DFT results

Formula; Space group; System; Method; Result; measured
In7AlAs8; Amm2; -; HSE12; calculated minimum direct energy gap 0.926 eV; -
CsRb4CuSb2; R-3m; +2.25% shear strain between [0001] and [1-100]; DD-r2SCANH; calculated minimum direct energy gap 2.069 eV; -
TiSiC2; P63mc; +1.2% shear strain between [0001] and [11-20]; DFT (PBEsol); calculated minimum direct energy gap 1.006 eV; -
calcium ferrite-type CaAl2O4; -; at 16 GPa; r2SCAN meta-GGA; calculated minimum direct energy gap 5.502 eV; -
MgPb2Zn3Te6; P3m1; -; r2SCAN meta-GGA; calculated minimum direct energy gap 1.565 eV; -
LiSr2AgP2; P-6m2; -; DFT (PBEsol); calculated minimum direct energy gap 0.748 eV; -
2H-LiTaS2; -; -1% [1-100] uniaxial strain; HSE06@PBE; calculated minimum direct energy gap 2.062 eV; -
Pb2Zr3O8; C2/m; -; MN12-SX; calculated minimum direct energy gap 4.740 eV; -
orthorhombic ZnSiN2; Pna21; -; WC; calculated minimum direct energy gap 3.805 eV; -
Ag3Zn2F7; I4/mmm; at 16 GPa; HSE06 hybrid DFT; "calculated minimum direct energy gap 3.605 eV; median optical transition energy 13.34 eV"; -
HfZrSeO5; Pm; -; DD-r2SCANH; calculated minimum direct energy gap 2.365 eV; -
ScNiO3; Pnma; (001)-layered antiferromagnetic order; HSE06 hybrid DFT; "calculated minimum direct energy gap 1.810 eV; maximum local spin moment 0.835 Bohr magnetons"; -
C22H14; P-1; at 2 GPa; SCC-DFTB+LJ (tight binding); calculated minimum direct energy gap 1.282 eV; C22H14 (P-1) at ambient pressure: optical gap 1.78 eV (10 K, reflectance and transmission)
C14H10Br2; P21/c; -; r2SCAN meta-GGA; calculated minimum direct energy gap 3.723 eV; -
Si2HCl5; P21/c; +2.4% uniaxial strain along [001]; PBE0; calculated minimum direct energy gap 6.925 eV; -
C20H8N2S4; P21/c; -; DD-RSH-CAM; calculated minimum direct energy gap 3.625 eV; -
Sr2CdF6; Cmce; -; r2SCAN meta-GGA; calculated minimum direct energy gap 5.209 eV; -
MgAl2SnO6; P-3m1; -; HSEsol; calculated minimum direct energy gap 1.442 eV; -
Pb4GeS2Se3; R-3m; -; DFT-LDA; calculated minimum direct energy gap 0.166 eV; -
In3Ga3NP4As; P1; +1.5% biaxial strain in the (010) plane; r2SCAN0; calculated minimum direct energy gap 1.700 eV; -
Cs2AuAs; Cmcm; -; HSE06 hybrid DFT; "calculated minimum direct energy gap 1.586 eV; shear modulus (VRH average) 4.71 GPa; VRH-averaged elastic modulus E 12.93 GPa; Poisson's ratio from the Hill-averaged bulk and shear moduli 0.372; isotropic aggregate VP 1.980 km s⁻¹; polycrystalline transverse sound velocity 0.895 km s⁻¹"; -
Ga4Al2AsSb5; C2; +1% biaxial strain in the (001) plane; M06-2X; calculated minimum direct energy gap 3.337 eV; -
Cs2PoBr6; Fm-3m; -; DD-PBE0; calculated minimum direct energy gap 4.394 eV; -
LaAuO2; Pnnm; +1% biaxial strain parallel to (010); DFT (PBEsol); calculated minimum direct energy gap 2.227 eV; -
CsBiTe2; R3m; -; HSE06 hybrid DFT; "calculated minimum direct energy gap 1.837 eV; shear modulus (VRH average) 13.84 GPa; VRH-averaged elastic modulus E 35.24 GPa; elastic stiffness coefficient c11 42.53 GPa; elastic stiffness coefficient c12 16.30 GPa; elastic stiffness coefficient c13 16.92 GPa"; -
TeSe3O; P1; +3% biaxial strain in the (001) plane, other dimensions held; WC; calculated minimum direct energy gap 1.122 eV; -
AgCNSe; Pnnm; -2.4% biaxial strain parallel to (010); HSE12; calculated minimum direct energy gap 3.507 eV; -
LuSeCl; Pmmn; -; MS2; calculated minimum direct energy gap 2.482 eV; -
Cs2TeAt6; I4/mmm; -; HSE06 hybrid DFT; calculated minimum direct energy gap 1.804 eV; -
MgLa2SnO6; R-3; -; r2SCAN0; calculated minimum direct energy gap 7.332 eV; -
IrBO3; R-3c; -; DFT-LDA; calculated minimum direct energy gap 1.877 eV; -
C4H10NO5Re; Pca21; -; TASK; calculated minimum direct energy gap 4.478 eV; -